Relaxed structures from a DFT study of interstitial Zn in Sb2S3 (Pnma)

They can include metastable forms and reference structures, such as a clean host or a free molecule. Learned potentials proposed many of the starting structures, and made any amorphous part.

A periodic cell (S36Sb24Zn, charge +2), relaxed in r2SCAN+rVV10 with forces of up to 0.13 eV/Å left:
61
Lattice="0 0 -11.2231 0 -11.4668 0 -11.522 0 0" pbc="T T T"
Sb -7.733 -10.21 -11.146
Sb -9.578 -6.887 -10.461
Sb -5.763 -6.883 -10.512
Sb -1.917 -6.848 -10.435
S -9.585 -1.493 -10.186
S -5.743 -1.455 -10.169
S -1.905 -1.522 -10.219
S -5.802 -9.194 -9.552
S -9.627 -9.151 -9.482
S -2.155 -9.073 -9.279
Zn -1.132 -11.083 -9.19
Sb -11.417 -2.682 -8.887
Sb -7.653 -2.561 -8.905
Sb -3.863 -2.575 -8.837
S -7.682 -6.22 -8.737
S -3.892 -6.223 -8.724
S -0.021 -6.2 -8.71
S -11.501 -0.543 -7.474
S -7.622 -0.506 -7.397
S -3.764 -0.502 -7.415
Sb -7.694 -8.226 -7.2
Sb -0.022 -8.212 -7.164
Sb -3.916 -8.218 -7.118
S -9.587 -3.378 -6.667
S -5.685 -3.388 -6.66
S -1.865 -3.43 -6.625
S -9.592 -7.126 -5.921
S -5.84 -7.084 -5.87
S -1.959 -7.124 -5.918
Sb -5.674 -1.116 -5.683
Sb -1.878 -1.19 -5.576
Sb -9.372 -1.18 -5.548
Sb -11.44 -4.529 -4.882
Sb -3.786 -4.526 -4.903
Sb -7.598 -4.553 -4.806
S -0.046 -9.944 -4.657
S -7.734 -10.013 -4.576
S -3.912 -9.979 -4.584
S -11.471 -2.277 -3.869
S -7.629 -2.204 -3.926
S -3.782 -2.25 -3.912
Sb -1.966 -8.855 -3.382
Sb -9.638 -8.838 -3.425
Sb -5.814 -8.881 -3.301
S -1.873 -5.209 -3.159
S -9.518 -5.165 -3.116
S -5.726 -5.126 -3.118
S -1.928 -10.955 -1.919
S -9.637 -10.943 -1.894
S -5.814 -10.93 -1.788
Sb -1.849 -3.196 -1.692
Sb -9.533 -3.164 -1.527
Sb -5.684 -3.148 -1.48
S -7.734 -7.996 -1.009
S -3.85 -8.006 -1.027
S -0.066 -7.978 -1.047
Sb -11.501 -10.31 -0.412
S -11.467 -4.294 -0.353
S -7.602 -4.297 -0.293
S -3.761 -4.282 -0.33
Sb -3.98 -10.286 -0.116

A periodic cell (S36Sb24Zn, charge +2), relaxed in r2SCAN+rVV10:
61
Lattice="0 0 -11.2231 0 -11.4668 0 -11.522 0 0" pbc="T T T"
Sb -9.597 -6.958 -10.504
Sb -5.74 -6.954 -10.4
Sb -1.93 -6.951 -10.387
S -9.62 -1.463 -10.166
S -5.786 -1.469 -10.208
S -1.939 -1.459 -10.205
S -9.604 -9.266 -9.528
S -5.851 -9.233 -9.381
S -1.836 -9.239 -9.376
Sb -3.856 -2.618 -9.02
Sb -7.685 -2.559 -8.889
Sb -0.028 -2.551 -8.886
Zn -3.852 -10.276 -8.844
S -11.514 -6.285 -8.725
S -7.684 -6.291 -8.73
S -3.837 -6.229 -8.661
S -3.854 -0.575 -7.444
S -7.685 -0.51 -7.394
S -0.011 -0.507 -7.389
Sb -11.476 -8.282 -7.154
Sb -7.689 -8.281 -7.149
Sb -3.819 -8.111 -6.943
S -9.6 -3.408 -6.625
S -5.748 -3.401 -6.606
S -1.93 -3.396 -6.6
S -9.58 -7.125 -5.906
S -5.804 -7.088 -5.856
S -1.826 -7.091 -5.853
Sb -9.607 -1.122 -5.685
Sb -5.865 -1.177 -5.559
Sb -1.829 -1.176 -5.542
Sb -11.508 -4.512 -4.861
Sb -7.68 -4.508 -4.863
Sb -3.833 -4.494 -4.832
S -7.72 -9.988 -4.567
S 0.001 -9.98 -4.566
S -3.868 -9.878 -4.616
S -7.677 -2.223 -3.889
S -0.006 -2.222 -3.89
S -3.841 -2.249 -3.83
Sb -9.615 -8.872 -3.308
Sb -5.809 -8.821 -3.342
Sb -1.909 -8.824 -3.339
S -5.764 -5.187 -3.111
S -1.9 -5.183 -3.109
S -9.594 -5.148 -3.124
S -5.79 -11.007 -1.971
S -1.906 -11.004 -1.969
S -9.609 -10.956 -1.805
Sb -5.757 -3.199 -1.569
Sb -1.893 -3.198 -1.562
Sb -9.584 -3.208 -1.48
S -3.844 -8.109 -1.056
S -7.651 -8.066 -0.971
S -0.036 -8.07 -0.98
Sb -3.853 -10.483 -0.501
S -11.497 -4.335 -0.284
S -7.662 -4.335 -0.285
S -3.818 -4.3 -0.303
Sb -7.745 -10.356 -0.054
Sb -11.482 -10.351 -0.05

A periodic cell (S36Sb24Zn, charge +2), relaxed in r2SCAN+rVV10:
61
Lattice="0 0 -11.2231 0 -11.4668 0 -11.522 0 0" pbc="T T T"
Sb -7.78 -10.307 -11.117
Sb -3.75 -10.304 -11.087
Sb -9.606 -6.957 -10.426
Sb -5.757 -6.98 -10.402
Sb -1.917 -6.954 -10.431
S -5.775 -1.638 -10.176
S -9.625 -1.498 -10.147
S -1.917 -1.501 -10.141
S -9.596 -9.235 -9.444
S -5.765 -9.218 -9.38
S -1.928 -9.236 -9.443
Sb -7.724 -2.669 -8.875
Sb -3.806 -2.667 -8.867
Sb -0.001 -2.626 -8.92
S -11.519 -6.293 -8.69
S -7.69 -6.266 -8.674
S -3.832 -6.269 -8.675
S -7.712 -0.49 -7.54
S -3.821 -0.487 -7.539
S -11.516 -0.536 -7.411
Sb -7.686 -8.254 -7.129
Sb -3.809 -8.252 -7.117
Sb -11.508 -8.24 -7.05
S -5.758 -3.367 -6.638
S -1.942 -3.399 -6.553
S -9.556 -3.404 -6.545
Sb -5.765 -1 -6.025
S -5.744 -7.17 -5.859
S -9.591 -7.131 -5.841
S -1.898 -7.123 -5.843
Sb -9.657 -1.101 -5.661
Sb -1.86 -1.102 -5.66
Sb -11.496 -4.495 -4.858
Sb -7.633 -4.509 -4.744
Sb -3.836 -4.519 -4.738
S -7.711 -10.02 -4.555
S -3.857 -10.026 -4.55
S -0.021 -10.011 -4.515
S -11.52 -2.198 -3.878
S -7.742 -2.204 -3.786
S -3.751 -2.201 -3.8
Sb -5.781 -8.887 -3.363
Sb -9.608 -8.931 -3.227
Sb -1.949 -8.94 -3.222
S -9.589 -5.155 -3.086
S -1.901 -5.152 -3.083
S -5.738 -5.217 -3.013
Zn -5.742 -1.323 -3.017
S -5.766 -10.919 -1.766
S -9.603 -10.987 -1.734
S -1.929 -10.988 -1.723
Sb -9.591 -3.16 -1.528
Sb -1.875 -3.156 -1.522
Sb -5.731 -3.378 -1.223
S -0.004 -8.071 -0.973
S -7.674 -8.086 -0.947
S -3.852 -8.091 -0.936
S -11.492 -4.309 -0.29
S -7.725 -4.409 -0.218
S -3.729 -4.397 -0.206
Sb -0.003 -10.354 -0.025

A periodic cell (S72Sb48Zn), relaxed in r2SCAN+rVV10:
121
Lattice="0 11.4668 -11.2231 0 -11.4668 -11.2231 -11.522 0 -11.2231" pbc="T T T"
S -11.46 -0.548 -29.763
Sb -11.514 3.203 -29.651
Sb -9.613 -1.242 -27.967
Sb -11.476 -4.647 -27.171
S -11.496 1.459 -26.991
S -7.678 1.464 -27.007
S -7.713 -2.436 -26.204
Sb -9.59 2.627 -25.826
S -9.594 -5.375 -25.583
S -9.607 6.294 -25.596
Zn -8.839 -3.575 -24.374
S -5.758 0.545 -24.203
S -9.546 0.629 -24.206
Sb -5.591 -3.183 -23.895
S -11.512 -7.992 -23.473
Sb -10.634 -2.027 -23.454
S -11.513 3.487 -23.453
S -7.66 3.477 -23.414
S -11.477 7.174 -22.761
S -7.737 7.165 -22.776
S -7.428 -4.274 -22.685
Sb -11.499 -10.262 -22.493
Sb -3.818 1.194 -22.469
Sb -7.647 1.207 -22.436
Sb -9.595 -6.864 -21.73
Sb -9.59 4.586 -21.667
Sb -5.748 4.569 -21.675
S -5.684 -1.44 -21.398
S -1.852 -1.419 -21.366
S -9.597 10.058 -21.396
S -9.614 -1.373 -21.239
S -9.598 -9.121 -20.737
S -9.599 2.326 -20.676
S -5.73 2.305 -20.68
S -1.898 2.315 -20.706
Sb -7.584 -2.606 -20.192
Sb -3.759 -2.53 -20.069
Sb -11.49 8.948 -20.108
Sb -7.705 8.963 -20.113
S -11.512 -6.233 -19.932
S -7.679 -6.247 -19.95
S -3.833 -6.24 -19.93
S -7.669 5.233 -19.918
S -3.812 5.237 -19.912
S -7.664 -0.53 -18.677
S -3.811 -0.49 -18.607
S -7.706 10.929 -18.552
Sb -7.66 -8.273 -18.438
Sb -7.667 3.18 -18.444
Sb -3.807 3.208 -18.407
S -9.626 -3.403 -17.906
S -5.748 -3.414 -17.885
S -1.925 -3.43 -17.85
S -9.584 7.955 -17.751
S -5.797 8.01 -17.778
S -9.587 -7.172 -17.153
S -5.766 -7.168 -17.155
S -9.6 4.26 -17.183
S -5.74 4.286 -17.154
S -1.928 -7.169 -17.142
S -1.887 4.301 -17.141
Sb -9.558 -1.134 -16.929
Sb -5.743 -1.147 -16.889
Sb -1.915 -1.19 -16.813
Sb -5.753 10.297 -16.847
Sb -11.51 -4.539 -16.104
Sb -7.656 -4.534 -16.114
Sb -3.8 -4.545 -16.103
Sb -7.695 6.822 -16.118
Sb -3.896 6.866 -16.005
S -3.855 -10.009 -15.77
S -7.672 1.451 -15.808
S -3.822 1.466 -15.777
S -7.694 -2.261 -15.155
S -3.877 -2.269 -15.141
S -0.044 -2.327 -15.099
S -3.787 9.172 -15.123
Sb -9.602 2.556 -14.554
Sb -5.758 2.567 -14.552
Sb -5.765 -8.906 -14.503
Sb -1.926 -8.898 -14.53
Sb -1.913 2.577 -14.502
S -5.8 -5.19 -14.362
S -1.993 -5.2 -14.274
S -5.675 6.243 -14.279
S -1.876 6.265 -14.328
S -1.915 -10.923 -13.002
S -9.591 0.538 -13.015
S -5.766 0.546 -13.014
S -1.91 0.546 -13.002
Sb -9.609 -3.172 -12.811
Sb -5.848 -3.196 -12.804
Sb -1.851 8.276 -12.797
Sb -2.116 -3.217 -12.653
S -3.836 3.454 -12.251
S -3.836 -8.004 -12.219
S -7.68 3.482 -12.241
S -4.042 -4.341 -11.471
S -0.217 -4.232 -11.465
S -3.685 7.148 -11.485
Sb -7.674 1.204 -11.263
Sb -3.849 1.19 -11.264
Sb -0.021 1.217 -11.252
Sb -5.762 4.576 -10.479
Sb -1.92 4.573 -10.47
Sb -1.914 -6.876 -10.444
S -5.837 -1.405 -10.185
S -2.054 -1.447 -10.09
S -5.76 2.301 -9.489
S -1.927 2.3 -9.496
Sb -3.951 -2.524 -8.879
Sb -0.163 -2.569 -8.678
S -0.012 5.235 -8.71
S -0.043 -0.457 -7.374
S -3.942 -0.505 -7.339
Sb -3.838 3.212 -7.193
Sb -0.007 3.201 -7.216
S -1.922 -3.364 -6.693
Sb -1.929 -1.15 -5.565
S -0.017 1.455 -4.568
S -0.002 -2.258 -3.921

A periodic cell (S36Sb24Zn), relaxed in r2SCAN+rVV10:
61
Lattice="0 0 -11.2231 0 -11.4668 0 -11.522 0 0" pbc="T T T"
Sb -11.492 -10.278 -11.221
Sb -3.797 -10.312 -11.198
Sb -1.835 -6.921 -10.458
Sb -9.545 -6.898 -10.411
Sb -5.724 -6.945 -10.404
S -9.622 -1.31 -10.276
S -5.851 -1.492 -10.225
S -1.714 -1.397 -10.187
S -1.863 -9.196 -9.478
S -9.562 -9.16 -9.425
S -5.724 -9.217 -9.431
Sb -4.797 -3.737 -9.404
Sb -11.409 -2.503 -9.005
Sb -7.764 -2.467 -9.041
S -7.63 -6.252 -8.666
S -3.753 -6.333 -8.679
S -11.488 -6.225 -8.686
Zn -3.084 -2.107 -8.481
S -7.698 -0.502 -7.401
S -11.451 -0.498 -7.345
Sb -7.619 -8.282 -7.158
S -3.821 -0.341 -7.24
Sb -11.462 -8.244 -7.149
Sb -3.767 -8.325 -7.004
S -1.925 -3.28 -6.624
S -9.552 -3.425 -6.492
S -5.782 -3.407 -6.543
S -9.536 -7.153 -5.912
S -5.693 -7.146 -5.891
S -1.848 -7.132 -5.861
Sb -9.6 -1.101 -5.663
Sb -5.707 -1.091 -5.675
Sb -1.887 -1.06 -5.516
Sb -7.658 -4.532 -4.885
Sb -11.469 -4.52 -4.805
Sb -3.782 -4.483 -4.847
S -11.503 -9.97 -4.529
S -7.648 -9.982 -4.542
S -3.818 -9.926 -4.498
S -3.817 -2.206 -3.863
S -11.52 -2.251 -3.834
S -7.652 -2.336 -3.738
Sb -9.568 -8.904 -3.27
Sb -5.761 -8.885 -3.225
Sb -1.87 -8.855 -3.213
S -9.63 -5.206 -3.102
S -5.691 -5.193 -3.13
S -1.902 -5.121 -3.052
S -9.547 -10.929 -1.782
S -5.721 -10.949 -1.754
S -1.881 -10.925 -1.763
Sb -5.843 -3.121 -1.761
Sb -9.588 -3.165 -1.627
Sb -1.82 -3.102 -1.504
S -3.805 -8.056 -0.976
S -11.457 -7.998 -0.996
S -7.639 -8.009 -0.968
S -3.814 -4.365 -0.431
S -7.68 -4.261 -0.379
S -11.482 -4.279 -0.272
Sb -7.65 -10.292 -0.009

A periodic cell (S36Sb24Zn, charge +2), relaxed in HSE06:
61
Lattice="0 0 -11.2231 0 -11.4668 0 -11.522 0 0" pbc="T T T"
Sb -1.922 -7.002 -10.725
Sb -9.503 -6.915 -10.592
Sb -5.862 -6.923 -10.594
S -9.601 -1.415 -10.188
S -5.803 -1.416 -10.19
S -1.943 -1.409 -10.189
S -1.92 -9.176 -9.588
S -9.647 -9.108 -9.518
S -5.706 -9.103 -9.496
Sb -7.698 -2.504 -8.898
Sb -3.873 -2.471 -8.941
Sb -0.007 -2.468 -8.943
S -7.683 -6.283 -8.807
S -3.783 -6.268 -8.743
S -0.034 -6.269 -8.749
Zn -1.908 -5.552 -7.568
S -7.693 -0.542 -7.367
S -3.856 -0.522 -7.375
S -0.01 -0.524 -7.374
Sb -11.433 -8.308 -7.277
Sb -7.664 -8.3 -7.282
Sb -3.891 -8.315 -7.287
S -1.927 -3.422 -6.676
S -9.602 -3.436 -6.605
S -5.763 -3.437 -6.609
S -9.562 -7.235 -5.993
S -5.76 -7.236 -6.002
S -1.888 -7.226 -5.957
Sb -1.937 -1.133 -5.674
Sb -9.601 -1.194 -5.624
Sb -5.794 -1.196 -5.629
Sb -7.681 -4.502 -4.943
Sb -11.473 -4.548 -4.741
Sb -3.883 -4.548 -4.745
S -7.702 -10.052 -4.637
S -3.843 -10.029 -4.587
S -0.036 -10.017 -4.586
S -7.687 -2.292 -3.908
S -3.831 -2.274 -3.888
S -0.022 -2.27 -3.89
Sb -5.783 -8.953 -3.439
Sb -9.617 -8.949 -3.43
Sb -1.944 -8.984 -3.233
S -9.593 -5.176 -3.116
S -5.76 -5.18 -3.117
S -1.914 -5.184 -3.072
S -1.931 -10.965 -1.756
S -9.562 -10.884 -1.788
S -5.805 -10.883 -1.79
Sb -9.595 -3.191 -1.57
Sb -5.74 -3.195 -1.574
Sb -1.908 -3.179 -1.568
S -3.845 -8.057 -1.053
S -0.002 -8.063 -1.059
S -7.675 -7.98 -0.976
S -11.503 -4.255 -0.318
S -7.666 -4.295 -0.345
S -3.824 -4.256 -0.317
Sb -7.692 -10.338 -0.117
Sb -3.848 -10.303 -0.02
Sb -0.012 -10.296 -0.008

A periodic cell (S36Sb24Zn, charge +1, net moment 1 μB), relaxed in HSE06:
61
Lattice="0 0 -11.2231 0 -11.4668 0 -11.522 0 0" pbc="T T T"
Sb -9.595 -6.918 -10.522
Sb -5.772 -6.922 -10.528
Sb -1.926 -6.58 -10.476
S -1.956 -1.551 -10.157
S -9.613 -1.538 -10.118
S -5.79 -1.532 -10.139
S -9.607 -9.146 -9.519
S -5.755 -9.14 -9.511
S -1.909 -9.193 -9.352
Sb -3.917 -2.652 -8.869
S -7.683 -6.255 -8.775
S -3.821 -6.206 -8.757
S -0.004 -6.201 -8.76
Sb -11.479 -2.659 -8.827
Sb -7.697 -2.599 -8.849
Zn -1.939 -11.294 -8.565
S -7.682 -0.572 -7.35
S -3.81 -0.627 -7.379
S -0.059 -0.616 -7.383
Sb -3.798 -8.214 -7.254
Sb -11.518 -8.204 -7.249
Sb -7.664 -8.2 -7.208
S -9.652 -3.395 -6.641
S -5.72 -3.406 -6.614
S -1.918 -3.481 -6.534
S -1.899 -7.168 -5.953
S -5.746 -7.149 -5.954
S -9.572 -7.142 -5.948
Sb -9.516 -1.199 -5.563
Sb -5.858 -1.199 -5.566
Sb -1.929 -1.295 -5.424
Sb -11.513 -4.582 -4.866
Sb -3.853 -4.579 -4.873
Sb -7.675 -4.615 -4.787
S -7.699 -10.043 -4.566
S -3.86 -10.02 -4.583
S -0.024 -10.02 -4.577
S -7.697 -2.248 -3.96
S -11.513 -2.325 -3.868
S -3.844 -2.33 -3.86
Sb -9.639 -8.951 -3.324
Sb -5.764 -8.948 -3.335
Sb -1.943 -8.941 -3.326
S -1.91 -5.226 -3.14
S -9.547 -5.118 -3.101
S -5.805 -5.114 -3.102
S -9.605 -10.92 -1.757
S -5.758 -10.913 -1.759
S -1.929 -10.913 -1.788
Sb -1.896 -3.254 -1.639
Sb -9.545 -3.159 -1.466
Sb -5.787 -3.148 -1.469
S -7.677 -8.023 -1.004
S -3.831 -7.968 -1.037
S -0.004 -7.989 -1.045
S -11.492 -4.297 -0.344
S -7.659 -4.31 -0.276
S -3.82 -4.282 -0.334
Sb -11.517 -10.213 -0.085
Sb -3.858 -10.206 -0.096
Sb -7.687 -10.254 -0.007

A periodic cell (S36Sb24Zn), relaxed in HSE06 with forces of up to 0.14 eV/Å left:
61
Lattice="0 0 -11.2231 0 -11.4668 0 -11.522 0 0" pbc="T T T"
Sb -7.71 -10.242 -11.203
Sb -1.945 -6.809 -10.588
Sb -5.762 -6.838 -10.451
Sb -9.666 -6.832 -10.421
S -9.667 -1.418 -10.182
S -5.822 -1.434 -10.163
S -1.99 -1.418 -10.209
S -5.802 -9.139 -9.619
S -9.577 -9.121 -9.54
S -1.924 -9.002 -9.484
Sb -0.07 -2.572 -9.062
S -0.031 -6.078 -8.893
Sb -7.744 -2.536 -8.927
Sb -3.898 -2.514 -8.938
S -3.922 -6.23 -8.781
S -7.658 -6.235 -8.727
Zn -0.755 -7.838 -7.607
S -7.74 -0.555 -7.402
S -0.103 -0.639 -7.391
S -3.882 -0.549 -7.39
Sb -7.565 -8.172 -7.098
Sb -3.956 -8.187 -7.109
Sb -10.537 -9.469 -6.67
S -9.647 -3.468 -6.647
S -1.974 -3.462 -6.605
S -5.808 -3.425 -6.644
S -9.473 -7.248 -5.921
S -2.147 -7.121 -5.909
S -5.745 -7.041 -5.838
Sb -9.649 -1.218 -5.69
Sb -5.821 -1.186 -5.676
Sb -2.012 -1.211 -5.638
Sb -0.044 -4.552 -4.9
Sb -7.715 -4.543 -4.869
Sb -3.87 -4.53 -4.889
S -3.887 -10.01 -4.586
S -7.673 -10.001 -4.487
S -0.015 -10.097 -4.443
S -7.723 -2.283 -3.93
S -3.906 -2.276 -3.905
S -0.046 -2.321 -3.918
Sb -2.024 -8.881 -3.362
Sb -5.777 -8.932 -3.239
Sb -9.505 -8.9 -3.116
S -9.628 -5.157 -3.139
S -5.817 -5.16 -3.123
S -1.961 -5.148 -3.143
S -5.733 -10.938 -1.751
S -1.931 -10.857 -1.802
S -9.674 -10.923 -1.72
Sb -9.607 -3.152 -1.655
Sb -1.97 -3.129 -1.669
Sb -5.801 -3.178 -1.621
S -7.722 -8.085 -1.132
S -3.843 -8.004 -1.048
S -0.024 -7.954 -1.007
S -7.716 -4.233 -0.355
S -3.865 -4.225 -0.376
S -0.033 -4.179 -0.401
Sb -3.9 -10.244 -0.079
Sb -0.06 -10.2 -0.022

A periodic cell (S36Sb24Zn, charge +2), relaxed in DD-RSH-CAM:
61
Lattice="0 0 -11.2231 0 -11.4668 0 -11.522 0 0" pbc="T T T"
Sb -1.922 -7.002 -10.726
Sb -9.501 -6.917 -10.598
Sb -5.862 -6.925 -10.599
S -9.601 -1.414 -10.19
S -5.804 -1.415 -10.193
S -1.944 -1.405 -10.193
S -1.92 -9.18 -9.588
S -9.642 -9.114 -9.52
S -5.711 -9.109 -9.498
Sb -7.699 -2.509 -8.898
Sb -3.873 -2.47 -8.94
Sb -0.009 -2.467 -8.942
S -7.683 -6.282 -8.808
S -0.023 -6.275 -8.756
S -3.794 -6.274 -8.749
Zn -1.908 -5.545 -7.566
S -7.693 -0.541 -7.368
S -3.857 -0.516 -7.374
S -0.01 -0.518 -7.373
Sb -11.432 -8.315 -7.277
Sb -7.663 -8.302 -7.282
Sb -3.89 -8.321 -7.286
S -1.927 -3.401 -6.666
S -9.602 -3.438 -6.605
S -5.762 -3.44 -6.609
S -9.562 -7.234 -5.989
S -5.758 -7.235 -5.998
S -1.887 -7.24 -5.949
Sb -1.938 -1.114 -5.664
Sb -9.601 -1.192 -5.623
Sb -5.795 -1.194 -5.628
Sb -7.68 -4.505 -4.943
Sb -11.474 -4.545 -4.741
Sb -3.882 -4.545 -4.745
S -7.703 -10.056 -4.643
S -3.845 -10.032 -4.59
S -0.037 -10.02 -4.588
S -7.688 -2.29 -3.907
S -3.832 -2.268 -3.885
S -0.022 -2.263 -3.887
Sb -5.785 -8.951 -3.441
Sb -9.617 -8.948 -3.432
Sb -1.945 -8.985 -3.231
S -9.593 -5.176 -3.115
S -5.759 -5.18 -3.115
S -1.914 -5.185 -3.07
S -1.931 -10.971 -1.757
S -9.562 -10.891 -1.792
S -5.804 -10.89 -1.794
Sb -9.594 -3.186 -1.568
Sb -5.74 -3.19 -1.572
Sb -1.907 -3.175 -1.566
S -3.846 -8.056 -1.057
S -0.002 -8.063 -1.063
S -7.675 -7.981 -0.983
S -11.502 -4.256 -0.314
S -7.665 -4.296 -0.342
S -3.824 -4.257 -0.313
Sb -7.692 -10.342 -0.117
Sb -3.85 -10.305 -0.02
Sb -0.011 -10.298 -0.009

A periodic cell (S36Sb24Zn, charge +1, net moment 1 μB), relaxed in DD-RSH-CAM:
61
Lattice="0 0 -11.2231 0 -11.4668 0 -11.522 0 0" pbc="T T T"
Sb -9.594 -6.917 -10.523
Sb -5.773 -6.92 -10.529
Sb -1.926 -6.576 -10.48
S -1.957 -1.557 -10.169
S -9.614 -1.537 -10.122
S -5.79 -1.531 -10.143
S -9.608 -9.149 -9.519
S -5.755 -9.142 -9.51
S -1.909 -9.162 -9.365
Sb -3.915 -2.656 -8.872
S -7.683 -6.252 -8.773
S -3.822 -6.2 -8.756
S -0.003 -6.193 -8.759
Sb -11.484 -2.665 -8.829
Sb -7.698 -2.602 -8.849
Zn -1.939 -11.284 -8.568
S -7.683 -0.571 -7.35
S -3.82 -0.63 -7.375
S -0.051 -0.62 -7.379
Sb -3.798 -8.213 -7.253
Sb -11.517 -8.202 -7.247
Sb -7.663 -8.204 -7.208
S -9.649 -3.401 -6.641
S -5.723 -3.411 -6.613
S -1.918 -3.486 -6.533
S -5.745 -7.147 -5.951
S -1.898 -7.164 -5.948
S -9.571 -7.14 -5.944
Sb -9.514 -1.2 -5.56
Sb -5.86 -1.2 -5.562
Sb -1.929 -1.296 -5.423
Sb -11.51 -4.583 -4.865
Sb -3.855 -4.58 -4.871
Sb -7.675 -4.617 -4.787
S -7.699 -10.044 -4.571
S -3.862 -10.021 -4.587
S -0.025 -10.021 -4.582
S -7.697 -2.248 -3.954
S -11.512 -2.324 -3.864
S -3.846 -2.329 -3.857
Sb -9.64 -8.947 -3.326
Sb -5.765 -8.943 -3.337
Sb -1.945 -8.938 -3.329
S -1.91 -5.23 -3.14
S -9.546 -5.123 -3.097
S -5.805 -5.119 -3.098
S -9.605 -10.923 -1.76
S -5.757 -10.915 -1.762
S -1.929 -10.916 -1.791
Sb -1.895 -3.253 -1.641
Sb -9.542 -3.159 -1.461
Sb -5.79 -3.147 -1.464
S -7.677 -8.022 -1.006
S -3.83 -7.963 -1.039
S -0.004 -7.985 -1.048
S -11.498 -4.304 -0.339
S -7.659 -4.316 -0.269
S -3.811 -4.289 -0.328
Sb -11.515 -10.214 -0.088
Sb -3.861 -10.206 -0.099
Sb -7.687 -10.257 -0.006

A periodic cell (S36Sb24Zn), relaxed in DD-RSH-CAM with forces of up to 0.14 eV/Å left:
61
Lattice="0 0 -11.2231 0 -11.4668 0 -11.522 0 0" pbc="T T T"
Sb -7.708 -10.245 -11.202
Sb -1.947 -6.807 -10.595
Sb -5.761 -6.838 -10.453
Sb -9.659 -6.83 -10.429
S -9.667 -1.414 -10.186
S -5.823 -1.434 -10.165
S -1.991 -1.414 -10.212
S -5.8 -9.14 -9.617
S -9.578 -9.121 -9.54
S -1.928 -9.003 -9.489
Sb -0.07 -2.575 -9.068
S -0.028 -6.053 -8.91
Sb -7.745 -2.541 -8.929
Sb -3.898 -2.518 -8.939
S -3.92 -6.226 -8.778
S -7.657 -6.232 -8.726
Zn -0.754 -7.824 -7.611
S -7.739 -0.556 -7.403
S -0.104 -0.64 -7.391
S -3.882 -0.548 -7.391
Sb -7.569 -8.173 -7.096
Sb -3.957 -8.189 -7.103
Sb -10.535 -9.491 -6.665
S -9.646 -3.477 -6.649
S -1.973 -3.464 -6.605
S -5.809 -3.427 -6.645
S -9.482 -7.253 -5.919
S -2.155 -7.115 -5.891
S -5.746 -7.039 -5.832
Sb -9.647 -1.222 -5.688
Sb -5.82 -1.185 -5.676
Sb -2.014 -1.211 -5.636
Sb -0.044 -4.553 -4.9
Sb -7.715 -4.545 -4.871
Sb -3.87 -4.53 -4.889
S -3.888 -10.013 -4.59
S -7.674 -10.001 -4.491
S -0.011 -10.112 -4.433
S -7.721 -2.282 -3.928
S -3.906 -2.272 -3.903
S -0.048 -2.319 -3.916
Sb -2.025 -8.88 -3.362
Sb -5.777 -8.929 -3.24
Sb -9.506 -8.898 -3.114
S -9.628 -5.157 -3.137
S -5.817 -5.162 -3.12
S -1.96 -5.148 -3.14
S -5.734 -10.94 -1.754
S -1.932 -10.862 -1.802
S -9.671 -10.926 -1.718
Sb -9.605 -3.145 -1.656
Sb -1.971 -3.121 -1.67
Sb -5.801 -3.175 -1.62
S -7.718 -8.083 -1.134
S -3.847 -8.002 -1.052
S -0.023 -7.952 -1.009
S -7.715 -4.235 -0.352
S -3.863 -4.226 -0.373
S -0.032 -4.176 -0.402
Sb -3.901 -10.245 -0.077
Sb -0.06 -10.201 -0.02

A periodic cell (S36Sb24Zn), relaxed in HSE06 with forces of up to 0.17 eV/Å left:
61
Lattice="0 0 -11.2231 0 -11.4668 0 -11.522 0 0" pbc="T T T"
Sb -11.497 -10.271 -11.215
Sb -3.795 -10.29 -11.198
Sb -1.835 -6.937 -10.458
Sb -9.541 -6.915 -10.418
Sb -5.719 -6.946 -10.405
S -9.614 -1.309 -10.258
S -5.866 -1.511 -10.209
S -1.7 -1.397 -10.181
S -1.861 -9.189 -9.491
S -9.56 -9.153 -9.444
S -5.716 -9.197 -9.446
Sb -4.808 -3.72 -9.428
Sb -11.406 -2.461 -8.992
Sb -7.774 -2.442 -9.017
S -3.747 -6.356 -8.7
S -11.486 -6.257 -8.706
S -7.627 -6.272 -8.687
Zn -3.086 -2.12 -8.482
S -7.705 -0.525 -7.372
S -11.449 -0.517 -7.314
Sb -7.618 -8.257 -7.167
Sb -11.46 -8.228 -7.155
S -3.824 -0.356 -7.211
Sb -3.767 -8.298 -7.038
S -1.918 -3.266 -6.617
S -9.554 -3.404 -6.474
S -5.786 -3.388 -6.543
S -9.537 -7.163 -5.932
S -5.69 -7.161 -5.912
S -1.851 -7.149 -5.886
Sb -5.697 -1.104 -5.674
Sb -9.605 -1.105 -5.65
Sb -1.908 -1.079 -5.506
Sb -7.651 -4.512 -4.907
Sb -3.775 -4.465 -4.855
Sb -11.46 -4.512 -4.798
S -11.5 -9.96 -4.503
S -7.642 -9.965 -4.521
S -3.816 -9.916 -4.479
S -3.818 -2.216 -3.877
S -0.005 -2.271 -3.833
S -7.649 -2.36 -3.738
Sb -9.565 -8.921 -3.26
Sb -5.753 -8.904 -3.215
Sb -1.874 -8.879 -3.206
S -5.68 -5.171 -3.164
S -9.631 -5.186 -3.126
S -1.909 -5.102 -3.073
S -9.541 -10.902 -1.756
Sb -5.861 -3.152 -1.771
S -5.722 -10.924 -1.737
S -1.881 -10.905 -1.742
Sb -9.594 -3.193 -1.63
Sb -1.82 -3.133 -1.507
S -3.803 -8.062 -0.961
S -11.455 -8.014 -0.974
S -7.637 -8.018 -0.951
S -3.821 -4.359 -0.434
S -7.684 -4.265 -0.401
S -11.487 -4.278 -0.289
Sb -7.648 -10.278 -0.01
